Simulation summary

Compound; Symmetry; System; Method; Result; experimental value
zincblende indium arsenide; -; -; LDA; atomic volume 27 Å³/atom; volume 27.79 Å³/atom (diffraction)
diamond cubic silicon; -; at 6 GPa; PBEsol; atomic volume 19 Å³/atom; Si (Fd-3m) at ambient pressure: volume 20.02 Å³/atom (300 K, diffraction)
3C-silicon carbide; F4̄3m; -; PBEsol; "VRH Poisson's ratio 0.171; empirical Vickers hardness estimate 28.26 GPa; longitudinal wave speed cL in a polycrystal 12.10 km/s; isotropic aggregate VS 7.622 km/s; θD from elastic constants 1147 K"; "Poisson's ratio 0.19 (β), Knoop hardness 2540 kgf/mm² (beta, CVD, 500 g load), longitudinal speed of sound 11.2 km/s (cubic), Debye temperature 1200 K (3C); SiC (phase not stated): transverse speed of sound 7.74 km/s (ceramic, SiC-B grade, density 3.23 g/cm3)"
CsCl-type cesium bromide; Pm3̄m; -; AM05; "VRH Poisson's ratio 0.250; longitudinal wave speed cL in a polycrystal 2.422 km/s; isotropic aggregate VS 1.399 km/s; θD from elastic constants 135.1 K"; Poisson's ratio 0.263 (298 K, adiabatic, Hill average of single-crystal elastic constants, ultrasonic), longitudinal speed of sound 2.478 km/s (CsCl type, single crystal, 298 K, Hill average of single-crystal constants, ultrasonic pulse), transverse speed of sound 1.408 km/s (CsCl type, single crystal, 298 K, Hill average of single-crystal constants, ultrasonic pulse), Debye temperature 125 K